compound & space group & case & functional & remark & volume [Å³ per atom] & expt. \\
\hline
ScNiO3 & P4mm & - & DFT-PBEsol & - & 10 & - \\
In3AlN4 & Cm & -0.75% biaxial strain in the (001) plane & RPBE & - & 15 & - \\
strontium acetylide-I & - & - & PET-MAD-S 1.6 (machine-learned potential) & - & 19 & volume 19.09 Å³/atom (diffraction) \\
orthorhombic AsTaSe$_{4}$ & Cmmm & - & DFT-PBEsol & - & 24 & - \\
tetragonal Pt$_{5}$AlP & P4/mmm & - & DFT-PBE & - & 15 & - \\
AlB3As4 & Imm2 & - & GFN1-xTB (tight binding) & doubtful: it relaxed to a cell whose proportions differ from the given one's by over 8% & 17 & - \\
monoclinic HfTiO$_{4}$ (hafnium titanate) & P2$_{1}$/m & (010) biaxial strain, ε = +1.2% & DFT-PBE & - & 12 & - \\
trigonal ZrNb$_{2}$MoN$_{4}$ & P-3m1 & - & DFT-PBEsol & - & 11 & - \\
wurtzite aluminium antimonide & P6$_{3}$mc & - & DFT (LDA) & - & 28 & AlSb (F-43m): volume 28.86 Å³/atom (diffraction) \\
La5Os3FeO16 & P-1 & - & PBE+U & - & 13 & - \\
Ga5AlN6 & P3m1 & -3.6% biaxial strain in the (10-10) plane & GFN1-xTB (tight binding) & - & 12 & - \\
Pb2TeS & R-3m & - & PET-OMat-S (machine-learned potential) & - & 31 & - \\
rhombohedral Sc$_{4}$In$_{2}$AlN$_{7}$ & R3m & - & DFT-PBE & - & 12 & - \\
monoclinic GeSiO$_{4}$ & P2$_{1}$ & (001) biaxial strain, ε = -1.5% & rigid-ion Morse (force field) & - & 17 & - \\
trigonal Ga$_{3}$InN$_{4}$ & P3m1 & - & PBE+D3(BJ) & - & 13 & - \\
rhombohedral Li$_{2}$TaNbO$_{6}$ & R3 & - & DFT-PBE & - & 11 & - \\
trigonal GaAl$_{2}$PAs$_{2}$ & P3m1 & at 1 gigapascals & DFT-r2SCAN & - & 22 & - \\
hexagonal Y$_{2}$InGaS$_{6}$ & P-6m2 & at 3 gigapascals & DFT-r2SCAN & - & 23 & - \\
tetragonal Ru$_{3}$PtVSi$_{5}$ & P4mm & - & DFT-r2SCAN & - & 13 & - \\
Sr2RuTaO6 & P4/mmm & +2.25% uniaxial strain along [110] & DFT-PBEsol & - & 13 & - \\
WMo2N3 & P-3m1 & +3% biaxial strain in the (0001) plane & DFT-PBEsol & - & 10 & - \\
trigonal In$_{6}$SbAs$_{5}$ & P3m1 & - & MACE-MPA-0 (machine-learned potential) & - & 31 & - \\
ScInN2 & R-3m & -3% uniaxial strain along [0001] & optB88-vdW & - & 12 & - \\
ScAlN2 & R3m & - & DFT-r2SCAN & - & 12 & - \\